First-principles data

formula	space group	system	method	remark	result	experiment
As1 In3 P2	I4̄m2, no. 119	-	PBE	-	K_0 55 GPa	-
La1 O8 Ta2 Y1	C2, no. 5	-	PBE	-	calculated E_g 4.11 eV	-
paraelectric LiNbO3	R-3c	-	PBE	-	mean atomic volume 10.8 Å^3/atom	volume 10.29 Å³/atom (diffraction)
Al1 B1 Ga1 P3	Cm, no. 8	-	rev-vdW-DF2	-	mean first-shell distance at the P site 2.187 Å	-
Ge1 Ni1 Pt6	P4/mmm, no. 123	-	PBEsol	-	mean atomic volume 14.5 Å^3/atom	-
Ca3 Se1 Si1	P3m1, no. 156	-	vdW-DF-cx	-	heat of formation -0.93 eV/atom	-
MgGeAs2	I-42d	-	PBEsol	-	electron effective mass m* 0.07 m0	-
Al3C2Si	P63/mmc	-	SevenNet-l3i5 (machine-learned potential)	doubtful: it relaxed to a cell whose proportions differ from the given one's by over 8%; without LO-TO splitting	top zone-centre optical mode 683 cm-1	-
Mo1 N2 V1	P3̄m1, no. 164	biaxially strained by -1.5% in the (0001) plane	CHGNet 0.3.0 (machine-learned potential)	without LO-TO splitting	top zone-centre optical mode 561 cm-1	-
Cd3S2Se	P3m1	-	PBEsol	-	mean atomic volume 25.9 Å^3/atom	-
Ga3 In1 O6	Cm, no. 8	biaxially strained by -0.8% in the (100) plane	PBEsol	-	a 11.44 Å; lattice parameter b 3.150 Å; c-axis lattice parameter 6.696 Å; density 6.071 g/cm^3; mean nearest-neighbour (NN) spacing 1.884 Å; minimum distance from Ga to its nearest neighbors 1.789 Å	-
InAlN2	P-6m2	on the lattice of ScAlN2	PBE	-	electron effective mass m* 0.18 m0	-
diamond cubic Si	Fd-3m	-	CHGNet 0.3.0 (machine-learned potential)	-	G_VRH 41.95 GPa; VRH-averaged elastic modulus E 104.9 GPa; elastic tensor component C11 118.3 GPa; elastic tensor component C12 45.71 GPa; elastic tensor component C44 46.22 GPa; ν (Hill average) 0.250	shear modulus 66.5 GPa, Young's modulus 160 GPa (diamond), C11 165.7 GPa (single crystal, 298 K, adiabatic), C12 63.94 GPa (diamond, single crystal), C44 79.62 GPa (single crystal, 300 K), Poisson's ratio 0.22 (diamond, single crystal)
Bi2 I1 O4 Pr1	P4/mmm, no. 123	-0.5% uniaxial strain parallel to [100]	SevenNet-l3i5 (machine-learned potential)	-	mean atomic volume 19.9 Å^3/atom	unstrained Bi2 I1 O4 Pr1 (P4/mmm): volume 18.94 Å³/atom (diffraction)
ReO3-type MoO₃	Pm3̄m, no. 221	-	r2SCAN	-	K_0 231 GPa	-
Ge1 O4 Sn1	P6₃mc, no. 186	-	MACE-MPA-0 (machine-learned potential)	-	heat of formation -1.51 eV/atom	-
Ge1 Si6 Sn5	P3m1, no. 156	biaxially strained by -2% in the (0001) plane	PBE	-	strain energy per atom 10.04 meV/atom; mean in-plane stress σ_∥ (positive = tensile) -3.036 GPa	-
B1 In1 P1 Sb1	R3m, no. 160	at a pressure of 3 GPa	HSE06@PBE	-	calculated minimum vertical band gap 1.446 eV	-
Al1 As1 P1 Tl1	R3m, no. 160	-	SCAN	-	mean atomic volume 24.7 Å^3/atom	-
Bi2 Cl8 Hg3 S2	C2/m, no. 12	-	PBE+D3(BJ)	-	mean atomic volume 26.8 Å^3/atom	volume 26.40 Å³/atom (293 K, diffraction)
HfZr2TiO8	I-42m	-	rev-vdW-DF2	-	electron effective mass m* 2.93 m0	-
Cr1 N2 Ti1	R3̄m, no. 166	-	rSCAN	-	DOS near E_F (about ±0.4 eV) 0.239 states/eV per atom; spin polarization near the Fermi level -67.97 %; maximum local spin moment 2.503 μB	-
Na2 Nb1 O6 Ta1	Amm2, no. 38	-	r²SCAN+rVV10	doubtful: it includes the strain energy of another functional's geometry	heat of formation -2.80 eV/atom	-
Al3 In1 N4	Pm3̄m, no. 221	at a pressure of 9 GPa	PBE	-	calculated minimum vertical band gap 3.770 eV	-
θ-TaN	-	-	PET-OMat-S (machine-learned potential)	-	lowest q = 0 optical phonon frequency ν_opt (minus sign if imaginary) 499.1 cm-1	-
CdB4Sn	Pmmm	-	LDA	doubtful: it includes the strain energy of another functional's geometry	heat of formation 0.58 eV/atom	-
Al2 C1 Hf1 N2	I4/mmm, no. 139	-	SevenNet-l3i5 (machine-learned potential)	without LO-TO splitting	top zone-centre optical mode 825 cm-1	-
Ga1 O6 Ta1 Ti1	P4₂nm, no. 102	-	PBEsol	-	mean atomic volume 10.7 Å^3/atom	-
Cd3 O8 Sn1 Zn4	Cm, no. 8	-	PBEsol	-	average Sn-site bond length (4 nearest neighbors) 2.114 Å	-
Ge1 N8 Si4 Sn1	Pm, no. 6	-1.5% uniaxial strain parallel to [001]	SevenNet-0 (machine-learned potential)	-	strain energy per atom 1.770 meV/atom; axial stress under uniaxial loading (tensile positive) -3.052 GPa	-
Al1 Na1 Te2	I4/mcm, no. 140	+1.5% uniaxial strain parallel to [100]	PBE	-	mean atomic volume 30.0 Å^3/atom	-
ZrTiO4	Cmmm	+4.5% shear strain between [100] and [010]	B3LYP	-	calculated minimum vertical band gap 4.114 eV	unstrained ZrTiO4 (alloy, Pbcn): band gap 3.65 eV (diffuse reflectance at room temperature)